compound	symmetry	functional	remark	result	expt.
triclinic CuWO₄	P1̄, #2	vdW-DF-cx	-	length of lattice vector a 4.682 Å; cell parameter along the b axis 4.882 Å; c 5.871 Å; lattice angle α 87.70 degrees; interaxial angle β 82.89 degrees; unit-cell parameter γ 87.36 degrees	a = 4.709, b = 5.845, c = 4.884 Å (triclinic cuproscheelite, powder x-ray diffraction, on the paper's own axes)
GdFe3(BO3)4	R32	rev-vdW-DF2	-	length of lattice vector a 9.610 Å; c 7.595 Å	a = 9.52, c = 7.544 Å (297 K, diffraction)
chalcopyrite MgSiP2	I-42d	r2SCAN+rVV10	-	length of lattice vector a 5.715 Å; c 10.152 Å	a = 5.72, c = 10.12 Å (chalcopyrite, 298 K)
InI	Cmcm, #63	revPBE	it relaxed far from the starting structure	length of lattice vector a 5.086 Å; cell parameter along the b axis 19.434 Å; c 5.098 Å	a = 4.75, b = 12.76, c = 4.91 Å (diffraction, on the paper's own axes)
Mo₂N	I4₁/amd, #141	SCAN	-	length of lattice vector a 4.251 Å; c 7.880 Å	a = 4.21, c = 8.06 Å (tetragonal)
Ruddlesden–Popper Sr₃Ti₂O₇	-	LAK	-	length of lattice vector a 3.928 Å; c 20.531 Å	a = 3.899, c = 20.315 Å (295 K, powder XRD)
TiRh	P4/mmm	revTPSS	-	length of lattice vector a 2.930 Å; c 3.386 Å	a = 4.173 Å (CuAu type)
Tl₂Hg₃Te₄	C2/c, #15	revPBE+D3	-	length of lattice vector a 12.425 Å; cell parameter along the b axis 7.511 Å; c 13.441 Å; interaxial angle β 117.21 degrees	-
paratellurite (TeO₂)	-	DFT (r2SCAN)	-	length of lattice vector a 4.845 Å; c 7.700 Å	a = 4.81, c = 7.613 Å (paratellurite, tetragonal)
AlB2-type NbB₂	P6/mmm, #191	PBE+D3	-	length of lattice vector a 3.083 Å; c 3.291 Å	a = 3.086, c = 3.306 Å (AlB2 type, X-ray diffraction)
OsTe₂	Pa3̄, #205	DFT (PBEsol)	-	length of lattice vector a 6.392 Å	a = 6.382 Å (pyrite type)
SrB₄O₇	Pmn2₁, #31	optB88-vdW	-	length of lattice vector a 10.755 Å; cell parameter along the b axis 4.447 Å; c 4.259 Å	a = 10.711, b = 4.427, c = 4.235 Å (diffraction, on the paper's own axes)